We ran r2SCAN meta-GGA on the (110) face of Li2AuGa (No. 216) (t_film = 10.9 Å) and found that its density of states within about 0.2 eV of the Fermi energy is 0.338 states/eV per atom.
We ran LDA (VWN) on TaSTe (No. 160) and found that its density of states within about 0.2 eV of the Fermi energy is 0.981 states/eV per atom and its mean magnitude of the group velocity on the Fermi surface is 2.187 10⁵ m/s.
We ran SCAN on Cu (No. 225) and found that its density of states within about 0.2 eV of the Fermi energy is 0.278 states/eV per atom and its mean magnitude of the group velocity on the Fermi surface is 11.54 10⁵ m/s.
When L1₀-ordered AgAu is calculated with AM05+SOC, the density of states within about 0.2 eV of the Fermi energy is 0.252 states/eV per atom and the mean magnitude of the group velocity on the Fermi surface is 11.13 10⁵ m/s.
When the (11-20) face of RuNiAl6 (No. 187) (t_film = 10.4 Å) is calculated with r2SCAN meta-GGA, the density of states within about 0.2 eV of the Fermi energy is 0.267 states/eV per atom.
We ran DFT (PBEsol) on the (010) face of MnP-type CrP (t_film = 7.5 Å) (remark: doubtful) and found that its density of states within about 0.2 eV of the Fermi energy is 1.020 states/eV per atom.
We ran BLYP on the (010) face of ordered PdSi0.5Ge0.5 (No. 26) (t_film = 18.5 Å) and found that its density of states within about 0.2 eV of the Fermi energy is 0.360 states/eV per atom.
We ran DFT (PBE) on the (010) face of CuInTe2 (No. 12) (t_film = 8.3 Å) and found that its density of states within about 0.2 eV of the Fermi energy is 0.544 states/eV per atom.
We ran DFT (PBEsol) on the (101) face of TiSb2 (No. 140) (t_film = 10.8 Å) and found that its density of states within about 0.2 eV of the Fermi energy is 0.630 states/eV per atom.
When ordered W0.5Mo0.5B2 (No. 160) is calculated with DFT (PBE), the density of states within about 0.2 eV of the Fermi energy is 0.306 states/eV per atom.
We ran r2SCAN meta-GGA on the (010) face of CuAl3 (No. 12) (t_film = 8.3 Å) (remark: doubtful) and found that its density of states within about 0.2 eV of the Fermi energy is 0.328 states/eV per atom.
When a (001)-oriented slab of HfPdSi (t ≈ 11 Å, outermost Si atoms replaced with Pb) is calculated with DFT-LDA, the density of states within about 0.2 eV of the Fermi energy is 0.529 states/eV per atom.
We ran DFT (PBE) on ThCr2Si2-type LaCo2P2 (No. 139) and found that its density of states within about 0.2 eV of the Fermi energy is 0.708 states/eV per atom, its spin polarisation in the vicinity of the Fermi level is 37.77 % and its largest single-site spin moment (m_max) is 0.408 μ_B. Experiment gives LaCo2P2 (I4/mmm) an ordered moment of 0.46 μB (single crystal, for Co, 2 K, spontaneous magnetisation per Co).
When the (001) face of fcc NiH (t_film = 9.3 Å) is calculated with DFT (PBEsol) (remark: doubtful), the density of states within about 0.2 eV of the Fermi energy is 0.540 states/eV per atom.
When the (010) face of TiTaW2 (No. 35) (t_film = 9.0 Å) is calculated with DFT-LDA, the density of states within about 0.2 eV of the Fermi energy is 1.201 states/eV per atom.
We ran DFT (PBEsol) on the (100) surface of W2MoSi6 (C2/m) (11.8 Å film) and found that its density of states within about 0.2 eV of the Fermi energy is 0.348 states/eV per atom.
We ran DFT-LDA on the (10-10) surface of CoAgSb2 (P-3m1) (7.0 Å film) and found that its density of states within about 0.2 eV of the Fermi energy is 0.743 states/eV per atom.
We ran DFT-LDA on FeCoSeTe (No. 25) and found that its density of states within about 0.2 eV of the Fermi energy is 0.549 states/eV per atom and its mean magnitude of the group velocity on the Fermi surface is 3.223 10⁵ m/s.
We ran DFT-LDA on the (101) face of Co2B (No. 140) (t_film = 7.9 Å) and found that its density of states within about 0.2 eV of the Fermi energy is 1.256 states/eV per atom, its spin polarisation in the vicinity of the Fermi level is -58.10 % and its largest single-site spin moment (m_max) is 1.077 μ_B.
When a (0001) film of NbSi2 (about 13 Å thick, with Mo for the outermost Nb) is calculated with DFT-LDA, the density of states within about 0.2 eV of the Fermi energy is 0.537 states/eV per atom.
We ran r2SCAN meta-GGA on the (11-20) face of theta-TaN (No. 187) (t_film = 4.4 Å) and found that its density of states within about 0.2 eV of the Fermi energy is 1.010 states/eV per atom.
When the (010) face of ordered W0.5Mo0.5 (No. 65) (t_film = 6.7 Å) is calculated with vdW-DF (remark: doubtful), the density of states within about 0.2 eV of the Fermi energy is 0.922 states/eV per atom.
We ran DFT-LDA on the (001) face of CoPdGe2 (No. 4) (t_film = 9.7 Å) and found that its density of states within about 0.2 eV of the Fermi energy is 0.479 states/eV per atom.
We ran DFT (PBEsol) on the (100) face of Fe6AlAsN2 (No. 121) (t_film = 7.8 Å) and found that its density of states within about 0.2 eV of the Fermi energy is 0.989 states/eV per atom, its spin polarisation in the vicinity of the Fermi level is -36.00 % and its largest single-site spin moment (m_max) is 2.204 μ_B.
We ran DFT (PBE) on the (100) face of MnP-type WP (No. 62) (t_film = 8.6 Å) and found that its density of states within about 0.2 eV of the Fermi energy is 0.560 states/eV per atom.
We ran DFT-LDA on the (100) face of TaVN2 (No. 44) (t_film = 8.5 Å) and found that its density of states within about 0.2 eV of the Fermi energy is 0.671 states/eV per atom.
We ran PBE+D3(BJ) on a 2D slab of CuSnO2 (No. 99) (3 ML) (remark: doubtful: the k-mesh, or the interpolation on it, may be too coarse) and found that its density of states within about 0.2 eV of the Fermi energy is 0.385 states/eV per atom.
We ran DFT (PBE) on a (001)-oriented slab of LuS (t ≈ 11 Å, outermost Lu atoms replaced with Y) and found that its density of states within about 0.2 eV of the Fermi energy is 0.467 states/eV per atom.
When the (0001) face of Ag3As (No. 194) (t_film = 7.2 Å) is calculated with RPBE, the density of states within about 0.2 eV of the Fermi energy is 0.386 states/eV per atom.
When the (0001) face of Ni9Al2Ge (No. 164) (t_film = 12.2 Å) is calculated with r2SCAN meta-GGA, the density of states within about 0.2 eV of the Fermi energy is 0.710 states/eV per atom, the spin polarisation in the vicinity of the Fermi level is -52.39 % and the largest single-site spin moment (m_max) is 0.373 μ_B.
When a (110)-oriented slab of InLiO (slab thickness of about 9 Å, indexed in the ordered cell, In atoms nearest the surface replaced with Tl) is calculated with DFT (PBE), the density of states within about 0.2 eV of the Fermi energy is 0.215 states/eV per atom.
We ran PW91 on B20 NiSi (P213) and found that its density of states within about 0.2 eV of the Fermi energy is 0.350 states/eV per atom.